| Crystal | Symmetry | System | Method | Remark | Result | expt. |
|---|---|---|---|---|---|---|
| RbGaP | C2/m | Si_P, 1 in every 12 substituted | TASK | - | calculated width of the largest electronic gap close to EF 0.972 eV; calculated gap between the highest occupied and lowest unoccupied levels 0.000 eV | - |
| CaOF | C2/m | - | AM05 | - | calculated width of the largest electronic gap close to EF 3.714 eV; calculated gap between the highest occupied and lowest unoccupied levels 3.714 eV | - |
| LiNbO3-type ZnGeO3 | R3c | Se_O, 1 in every 24 substituted | DFT-PBEsol | - | calculated width of the largest electronic gap close to EF 0.742 eV; calculated gap between the highest occupied and lowest unoccupied levels 0.742 eV | - |
| AcZnPO | R-3m | H_i[0], calculated in a cell of 32 atoms | DFT-r2SCAN | - | calculated width of the largest electronic gap close to EF 0.913 eV; calculated gap between the highest occupied and lowest unoccupied levels 0.000 eV | - |
| Na2LiTlCl6 | R3 | Pb_Na (site 1 of 2), 1 in every 6 substituted | PBEsol+D3(BJ) | - | calculated width of the largest electronic gap close to EF 1.990 eV; calculated gap between the highest occupied and lowest unoccupied levels 0.157 eV | - |
| Mg3HgS4 | Cmmm | - | r²SCAN+D4 | - | calculated width of the largest electronic gap close to EF 0.625 eV; calculated gap between the highest occupied and lowest unoccupied levels 0.625 eV | - |
| Cd4Hg2Se5Te | Cm | V_Se[0] (site 3 of 5), calculated in a cell of 36 atoms | TASK | - | calculated width of the largest electronic gap close to EF 1.256 eV; calculated gap between the highest occupied and lowest unoccupied levels 1.256 eV | - |
| Sr2CuO2Cl | R-3m | F_O, 1 in every 8 substituted | DFT-PBEsol | doubtful | calculated width of the largest electronic gap close to EF 1.137 eV | - |
| Ga6AlSb7 | P1 | Cd substituting for Ga (site 5 of 6), 1 in 12 | DFT-HSE06 | - | calculated width of the largest electronic gap close to EF 0.830 eV; calculated gap between the highest occupied and lowest unoccupied levels 0.000 eV | - |
| NbVO5 | P4/nmm | Vac_O[0] (next to 1 Nb), calculated in a cell of 28 atoms | N12-SX | - | calculated width of the largest electronic gap close to EF 3.079 eV; calculated gap between the highest occupied and lowest unoccupied levels 0.000 eV | - |
| KScS2 | R-3m | - | DFT-r2SCAN | - | calculated width of the largest electronic gap close to EF 2.133 eV; calculated gap between the highest occupied and lowest unoccupied levels 2.133 eV | - |
| CuSiO3 | Pmma | - | HSE06+D3 | not the ground state | calculated width of the largest electronic gap close to EF 3.811 eV; calculated gap between the highest occupied and lowest unoccupied levels 3.811 eV; maximum local spin moment 0.751 Bohr magnetons | CuSiO3 (dehydrated dioptase, R-3): band gap = 3.52 eV (powder, 300 K, UV-VIS reflectance) |
| KNaZnO2 | C2/c | Se_O, x_Se = 25% | DFT-r2SCAN | - | calculated width of the largest electronic gap close to EF 2.168 eV; calculated gap between the highest occupied and lowest unoccupied levels 2.168 eV | - |
| Ga7As4Sb3 | Cm | - | DFT-r2SCAN | - | calculated width of the largest electronic gap close to EF 0.256 eV; calculated gap between the highest occupied and lowest unoccupied levels 0.256 eV | - |
| W2CrTeO12 | P1 | V_O[0] (site 10 of 12), calculated in a cell of 32 atoms | GW (G₀W₀@r²SCAN) | - | calculated width of the largest electronic gap close to EF 3.108 eV; calculated gap between the highest occupied and lowest unoccupied levels 3.108 eV | - |
| HgZn3S4 | Pm | S_Hg[0] (site 2 of 2), calculated in a cell of 32 atoms | r²SCAN0 | - | calculated width of the largest electronic gap close to EF 2.163 eV; calculated gap between the highest occupied and lowest unoccupied levels 2.163 eV | - |
| CdIn2SeTe3 | P1 | - | B1WC | - | calculated width of the largest electronic gap close to EF 1.689 eV; calculated gap between the highest occupied and lowest unoccupied levels 1.689 eV | - |
| GaI2 | Cm | Br_I (site 3 of 3), 1 in every 16 substituted | DFT (LDA) | - | calculated width of the largest electronic gap close to EF 2.248 eV; calculated gap between the highest occupied and lowest unoccupied levels 2.248 eV | - |
| rutile SnO2 | - | Ge_O, x_Ge = 6.25% | DFT-PBEsol | - | calculated width of the largest electronic gap close to EF 0.517 eV; calculated gap between the highest occupied and lowest unoccupied levels 0.000 eV | undoped SnO2 (P42/mnm): band gap = 3.5 eV (approximate) |
| LuTaO4 | P21/c | neutral Ta interstitial, 48-atom cell | DFT-HSE06 | - | calculated width of the largest electronic gap close to EF 2.732 eV; calculated gap between the highest occupied and lowest unoccupied levels 0.927 eV; net μ_spin per cell 1 Bohr magnetons; maximum local spin moment 0.215 Bohr magnetons | - |
| Rb3RhF6 | P-1 | neutral Rb interstitial, 30-atom cell | DD-RSH-CAM | - | calculated width of the largest electronic gap close to EF 7.558 eV; calculated gap between the highest occupied and lowest unoccupied levels 7.558 eV; net μ_spin per cell 1 Bohr magnetons; maximum local spin moment 0.797 Bohr magnetons | - |
| Na2NiVF7 | Imma | - | r²SCAN+rVV10 | not the ground state | calculated width of the largest electronic gap close to EF 1.080 eV; calculated gap between the highest occupied and lowest unoccupied levels 0.861 eV | - |
| Ca4MgSe5 | R-3m | neutral Se interstitial, 40-atom cell | optB88-vdW | - | calculated width of the largest electronic gap close to EF 1.352 eV; calculated gap between the highest occupied and lowest unoccupied levels 1.352 eV | - |
| Ga3AlSe3S | P63mc | Ge_Al, 1 in every 6 substituted | HISS | - | calculated width of the largest electronic gap close to EF 1.014 eV; calculated gap between the highest occupied and lowest unoccupied levels 0.083 eV; net μ_spin per cell 1 Bohr magnetons; maximum local spin moment 0.160 Bohr magnetons | - |
| MgZn5S4Se2 | Cm | Se_Zn[0] (site 5 of 5), calculated in a cell of 24 atoms | DFT-HSE06 | - | calculated width of the largest electronic gap close to EF 1.355 eV; calculated gap between the highest occupied and lowest unoccupied levels 1.355 eV | - |
| Cs2TlTiBr6 | I4/mmm | - | DFT-HSE06 | doubtful | calculated width of the largest electronic gap close to EF 2.644 eV | - |
| In2Al3P5 | Cm | - | PBE0 | - | calculated width of the largest electronic gap close to EF 2.529 eV; calculated gap between the highest occupied and lowest unoccupied levels 2.529 eV | - |
| Mo4SSe4Te3 | Cm | Mo_Se[0] (site 4 of 4), calculated in a cell of 24 atoms | GW (G₀W₀@r²SCAN) | - | calculated width of the largest electronic gap close to EF 0.465 eV; calculated gap between the highest occupied and lowest unoccupied levels 0.465 eV | - |
| Ga6Al2Se5S3 | P3m1 | Te_S (site 2 of 3), 1 in every 9 substituted | mTASK | - | calculated width of the largest electronic gap close to EF 1.987 eV; calculated gap between the highest occupied and lowest unoccupied levels 1.987 eV | - |
| Hf3TiO8 | P-43m | N_O (3-fold site), 1 in every 16 substituted | DFT-HSE06 | - | calculated width of the largest electronic gap close to EF 2.801 eV; calculated gap between the highest occupied and lowest unoccupied levels 2.801 eV; net μ_spin per cell 1 Bohr magnetons; maximum local spin moment 0.538 Bohr magnetons | - |
| BaMg2P2 | I4/mmm | - | DSH | - | calculated width of the largest electronic gap close to EF 1.469 eV; calculated gap between the highest occupied and lowest unoccupied levels 1.469 eV | - |
| Ga2Al5N7 | C2/m | O substituting for N (next to 5 Al and 1 Ga), 3.57% O | DFT-HSE06 | - | calculated width of the largest electronic gap close to EF 4.125 eV; calculated gap between the highest occupied and lowest unoccupied levels 0.000 eV | - |